Calculated properties

W3MoO12 in Cm by CHGNet 0.3.0 (machine-learned potential) (remark: without LO-TO splitting) -> top zone-centre optical mode 979 cm-1
ordered PbZr0.5Ti0.5O3 in P4/mmm by PBEsol (remark: without LO-TO splitting) -> top zone-centre optical mode 794 cm-1
ordered PbSe0.5Te0.5 in R-3m, P = 2 GPa by PBEsol (remark: without LO-TO splitting) -> top zone-centre optical mode 130 cm-1
antiferrodistortive TiSrO3, biaxially strained by +0.75% in the (001) plane by PBEsol (remark: without LO-TO splitting) -> top zone-centre optical mode 813 cm-1; vs measured: unstrained TiSrO3 (cubic perovskite, Pm-3m): highest zone-centre phonon 544 cm⁻¹ (single crystal, 300 K, infrared ellipsometry)
SnSSe, sheet by PET-OMAD-S (machine-learned potential) (remark: without LO-TO splitting) -> top zone-centre optical mode 321 cm-1
Tl9ScLa2 in P-3m1 by PET-OMAD-S (machine-learned potential) (remark: without LO-TO splitting) -> top zone-centre optical mode 142 cm-1
Ti2CO2 in I-4m2, P = 3 GPa by PBEsol (remark: without LO-TO splitting) -> top zone-centre optical mode 725 cm-1
Ge5Si3 in P3m1, -3.6% uniaxial strain along [0001], other dimensions held by GFN1-xTB (tight binding) (remark: without LO-TO splitting) -> top zone-centre optical mode 454 cm-1
GeTe, sheet by PBEsol (remark: without LO-TO splitting) -> top zone-centre optical mode 196 cm-1
TiSiC2 in P3m1 by PBEsol (remark: without LO-TO splitting) -> top zone-centre optical mode 804 cm-1
CuInSnO4 in Pmc21 by MACE-MPA-0 (machine-learned potential) (remark: without LO-TO splitting) -> top zone-centre optical mode 551 cm-1
AlInGe in P6_3/mmc by PBEsol (remark: without LO-TO splitting) -> top zone-centre optical mode 303 cm-1
ordered Ge0.75Si0.25O2 in Cmmm, biaxially strained by +1.5% in the (100) plane, cell otherwise fixed by PBE (remark: without LO-TO splitting) -> top zone-centre optical mode 784 cm-1
SnPbIn2Li4 in R-3m by SevenNet-l3i5 (machine-learned potential) (remark: without LO-TO splitting) -> top zone-centre optical mode 245 cm-1
TiSi5C6 in P3m1 by PBE (remark: without LO-TO splitting) -> top zone-centre optical mode 885 cm-1
HfSSe, sheet by LDA (remark: without LO-TO splitting) -> top zone-centre optical mode 314 cm-1
CuAl2 in P-3m1, +1.5% strain applied along the [1-100] axis by PBEsol (remark: without LO-TO splitting) -> top zone-centre optical mode 346 cm-1
RuTiHfN3 in P3m1 by PET-OMAD-S (machine-learned potential) (remark: without LO-TO splitting) -> top zone-centre optical mode 567 cm-1
Sc3BiN4 in C2/m by PBEsol (remark: without LO-TO splitting) -> top zone-centre optical mode 582 cm-1
ordered In0.5Ga0.5P0.5As0.5 in R3m by PET-OMat-S (machine-learned potential) (remark: without LO-TO splitting) -> top zone-centre optical mode 304 cm-1
Pb3Hg2S5 in C2/m by MACE-MPA-0 (machine-learned potential) (remark: without LO-TO splitting) -> top zone-centre optical mode 227 cm-1
Sn2SrPbO6 in Fm-3m by r²SCAN (remark: without LO-TO splitting) -> top zone-centre optical mode 821 cm-1
WTi in Cmmm, -1.5% strain applied along the [010] axis by r²SCAN (remark: without LO-TO splitting) -> top zone-centre optical mode 241 cm-1
InBSb2 in R3m by PET-OMAD-S (machine-learned potential) (remark: without LO-TO splitting) -> top zone-centre optical mode 517 cm-1